Task: estimate the PET-MAD-S 1.6+D3(BJ) (machine-learned potential) result for BaLa2Nb2O9 [I4/mmm] (-1% [100] uniaxial strain).
Answer: volume 13.9 Å³ per atom

Q: What does r²SCAN give for Ni3Cu5 [P4mm] (+1% [110] uniaxial strain)?
A: The density of states within about 0.2 eV of the Fermi level is 0.842 states/eV per atom, the energy relative to the unstrained cell is 0.631 meV/atom and the uniaxial stress, positive in tension is 1.763 GPa.

Task: estimate the HSE result for Mg3Nb6O11 [P-3m1] ((0001) plane strained biaxially by -1.5%).
Answer: strain normal to the (0001) plane 1.115 %

Q: What does r²SCAN give for MgHg4S5 [P3m1] (remark: doubtful)?
A: The theoretical band gap is 0.15 eV.

Task: estimate the GGA-PBEsol result for Cs3Rb3Bi2 [P3m1].
Answer: formation energy -0.38 eV per atom

Task: estimate the r²SCAN result for Rb3RhH6 [Fm-3m].
Answer: volume 16.4 Å³ per atom

Measurements on C26H12F2N2O4 (P21/c) at ambient pressure find a volume of 10.64 Å³/atom (295 K, diffraction).
Task: estimate the rVV10 result for C26H12F2N2O4 [P2_1/c] (external pressure of 0.5 GPa) (remark: doubtful: the cell isn't fully relaxed).
Answer: volume 9.7 Å³ per atom

Q: What does rev-vdW-DF2 give for AlInTe3 [R3m]?
A: The electron effective mass is 0.27 electron masses.

Task: estimate the r2SCAN+rVV10 result for Co5Ti6 [Immm] (on the lattice of Co5Al6).
Answer: theoretical band gap 0.00 eV

Q: What does r²SCAN give for HfZrAl4 [F-43m]?
A: The formation energy is -0.56 eV per atom.

Q: What does HSE06@PBE give for In3Ga2AlP6 [Pm]?
A: The theoretical band gap is 1.90 eV.

Q: What does r2SCAN+rVV10 give for SrMgPF [P4/nmm]?
A: The density is 3.435 g/cm³, the mean distance to the nearest neighbour is 2.526 Å, the lattice constant a is 4.173 Å, the lattice constant c is 8.989 Å and the mean distance from the Sr site to its 4 nearest neighbours is 2.483 Å.